K2Mo2O7 (P-1): theory against experiment

Static dielectric constant: lab: 7.5 (ceramic, microwave, conventionally sintered) | calculated: PBE+U 12.1; HSE06+D3 9.98; r²SCAN+D4 10.4; HSE06 11.2; PBE 12.2; r2SCAN 10.4; PBE0 11.2; LDA 11.5; revPBE+D3 10.5; BLYP 13.1; r²SCAN+D3 10.5; r²SCAN0 10; r²SCAN+rVV10 10.6; PBEsol 11.9
Volume: lab: 15.79 Å³/atom (diffraction) | calculated: r²SCAN0 15.79 Å³/atom; HSE06 16.53 Å³/atom; r²SCAN+D3 15.57 Å³/atom; PBE 17.07 Å³/atom; PBE0 16.5 Å³/atom; HSEsol 15.65 Å³/atom; r2SCAN 15.99 Å³/atom; PBEsol 15.83 Å³/atom; BLYP 17.78 Å³/atom; r²SCAN+rVV10 15.45 Å³/atom; PBE+U 17.08 Å³/atom; B3LYP 17.05 Å³/atom; PBE+D3 16.18 Å³/atom; LDA 14.6 Å³/atom